According to AM05, Hg4SSe3 (space group P3m1) (-2.4% biaxial strain in the (0001) plane) has a strain energy per atom of 10.09 meV atom⁻¹ and a half-trace of the in-plane stress tensor (compression negative) of -2.368 GPa.

According to HSE06 hybrid DFT, rhombohedral aluminium carbide (+3% biaxial strain in the (0001) plane) has a calculated electronic band gap of 2.08 eV. Measurements on unstrained Al4C3 (R-3m) find a band gap of 2.3 eV (single crystal, optical absorption).

At the r2SCAN+D4 level, Ga2SeS (space group P6_3mc) (-1.5% biaxial strain in the (0001) plane, other dimensions held) shows an orientationally averaged effective hole mass (harmonic average) of 0.413 m0, a strain energy per atom of 5.019 meV atom⁻¹ and a half-trace of the in-plane stress tensor (compression negative) of -2.399 GPa.

According to MACE-MPA-0+D3(BJ) (machine-learned potential), GdGa2AlO6 (space group Cm) has a formation enthalpy of -2.69 eV/atom.

According to PBE+D3(BJ), tungsten dioxide (space group P6_3/mmc) has a bulk modulus of 110 GPa.

According to MACE-MPA-0 (machine-learned potential), Fe3Pb (space group Fm-3m) has a formation enthalpy of 0.44 eV/atom.

At the DFT-LDA level, ZrSi3Ge4 (space group P3m1) (remark: doubtful: it includes the strain energy of another functional's geometry) shows a formation enthalpy of 0.17 eV/atom.

According to PET-MAD-S 1.6 (machine-learned potential), In2GaAl2P5 (space group Cm) (remark: without LO-TO splitting) has a highest-frequency Γ mode without LO–TO splitting of 431 cm^-1.

At the HSE06 hybrid DFT level, CdRh2O4 (space group Fd-3m) (on the lattice of ZnRh2O4) shows a calculated Eg (direct) of 2.962 eV.

According to PBE+D3(BJ), BiSbS3 (space group R3m) has a bulk modulus of 38 GPa.

According to DFT (PBE), Ni2In (space group P6_3/mmc) (on the lattice of Cu2In) has a highest spin magnetic moment among all atomic sites of 0.000 μ_B.

According to DFT-LDA, TlAsGe2N4 (space group I-4) (at 2 GPa) (remark: doubtful: the average over energy may be far from the value at the Fermi level itself, and can even change the other way) has a density of states N(E) averaged over approximately EF ± 0.2 eV of 0.687 states/eV per atom.